HSE06 run on ScIn3S6 (space group R3) finished: average volume per atom = 22 Å^3/atom
HSE06+D3 run on Tm2S3 (space group Pnma) finished: average volume per atom = 20 Å^3/atom; vs measured: Tm2S3 (R-3c): volume 24.11 Å³/atom (diffraction)
r2SCAN run on GeSi2O6 (space group Ibam) finished: average volume per atom = 15 Å^3/atom
r2SCAN run on LiTi2O4 (space group C2/m) finished: average volume per atom = 11 Å^3/atom; vs measured: LiTi2O4 (Fd-3m): volume 10.55 Å³/atom (diffraction)
r2SCAN run on CaZnOS (space group P6_3mc) finished: average volume per atom = 17 Å^3/atom
r2SCANh run on Sr4Ti3O10 (space group I4/mmm) finished: average volume per atom = 13 Å^3/atom
r2SCAN run on Hf2Ti3Ge3 (space group P6_3/mcm) finished: average volume per atom = 18 Å^3/atom
r2SCAN run on Li3Mg5PbBi3 (space group R3m) finished: average volume per atom = 26 Å^3/atom
r2SCAN run on YVO4 (space group Cmcm) finished: average volume per atom = 15 Å^3/atom; vs measured: YVO4 (I41/amd): volume 13.28 Å³/atom (diffraction)
r2SCAN run on La2Bi4O9 (space group C2) finished: average volume per atom = 17 Å^3/atom
r2SCAN run on UAuGa5 (space group P4/mmm) finished: average volume per atom = 19 Å^3/atom
vdW-DF3-opt2 run on chalcopyrite MgSnAs2 (space group I-42d) finished: average volume per atom = 28 Å^3/atom
r2SCAN run on Pr2Ti2O5S2 (space group I4/mmm) finished: average volume per atom = 16 Å^3/atom
HSE06 run on NaSr7Ag8(AsO4)8 (space group Cm) finished: average volume per atom = 15 Å^3/atom
r2SCAN+rVV10 run on AgSnSe2 (space group R-3m) finished: average volume per atom = 23 Å^3/atom
HSE06 run on CuMo2O7 (space group P2/c) finished: average volume per atom = 16 Å^3/atom